Computed values

Within r²SCAN+rVV10, monoclinic Hf3Fe4In in C2/m, monoclinic is found to have a theoretical E_gap of 0.00 eV.

monoclinic La2Ni3Si2 in C2/m, monoclinic was studied in GGA-PBEsol, where its theoretical E_gap equals 0.00 eV.

Within HSE, orthorhombic In2Ga3As2Sb3 in Imm2, orthorhombic is found to have a theoretical E_gap of 0.31 eV.

monoclinic In2GaAlSe6 in C2/c, monoclinic was studied in HISS, where its theoretical E_gap equals 1.80 eV.

The (11-20) face of rhombohedral Sc2Pd3Sn2 in R3m, rhombohedral (11.3 Å thick film) was studied in HISS, where its theoretical E_gap equals 0.00 eV.

Within HSE06+D3, a sheet of TiP2S6 in R3 (1 layer) is found to have a theoretical E_gap of 2.40 eV.

Within PBEsol+SOC, tetragonal Ti2VSn in P4/mmm, tetragonal is found to have a theoretical E_gap of 0.00 eV.

The (100) surface of Sr2MgBi2 in Cmc21 (9.7 Å film) was studied in DFT-LDA, where its theoretical E_gap equals 0.34 eV.

Within GW (G₀W₀@r²SCAN), the (001) face of ullmannite-type IrSbSe in P213, cubic (9.3 Å thick film) is found to have a theoretical E_gap of 0.81 eV.

tetragonal WCo5Al4 in P4/mmm, tetragonal was studied in r²SCAN, where its theoretical E_gap equals 0.00 eV.

monoclinic PbHf3O7 in P21/m, monoclinic was studied in r²SCAN50, where its theoretical E_gap equals 6.99 eV.

Within HSE03, the (001) surface of Ca2In2Bi3 in C2/m (10.5 Å film) is found to have a theoretical E_gap of 0.00 eV.

Within HSEsol, MgTbNi in Cmcm is found to have a theoretical E_gap of 0.00 eV.

Within HSE, the (110) face of tetragonal Ca3ZrPd4 in P4/mmm, tetragonal (9.6 Å thick film) is found to have a theoretical E_gap of 0.00 eV.

tetragonal Sc5Ir4Pd in P4/mmm, tetragonal was studied in HSE, where its theoretical E_gap equals 0.00 eV.

Within HSE12, the (10-10) surface of Zr4CN3 in P-3m1 (13.8 Å film) is found to have a theoretical E_gap of 0.00 eV.

Within HSE, a two-dimensional (2D) nanosheet of trigonal Cr2PdTe6 in P-31m, trigonal (2 layers thick) is found to have a theoretical E_gap of 0.00 eV.

Within HSE, the (110) surface of MgYPd2 in P4/mmm (7.1 Å film) is found to have a theoretical E_gap of 0.00 eV.

Within r²SCAN, the (10-10) surface of Sc3RuPt2 in P-3m1 (3.9 Å film) is found to have a theoretical E_gap of 0.00 eV.

Within r²SCAN, the (010) face of orthorhombic LaYPt2 in Amm2, orthorhombic (7.6 Å thick film) is found to have a theoretical E_gap of 0.00 eV.

The (110) face of cubic RhPdNiAl in F-43m, cubic (6.3 Å thick film) was studied in PBEsol+DMFT, where its theoretical E_gap equals 0.00 eV.

The (001) face of anticotunnite Li2O (14.6 Å thick film) was studied in WC, where its theoretical E_gap equals 2.80 eV. Experiment gives bulk Li2O (Fm-3m) a band gap of 8.0 eV.

rhombohedral CoNi2Zn in R-3m, rhombohedral was studied in HSE, where its theoretical E_gap equals 0.00 eV.

Within HSE, the (100) face of orthorhombic Au2InSn in Pmmn, orthorhombic (4.2 Å thick film) is found to have a theoretical E_gap of 0.00 eV.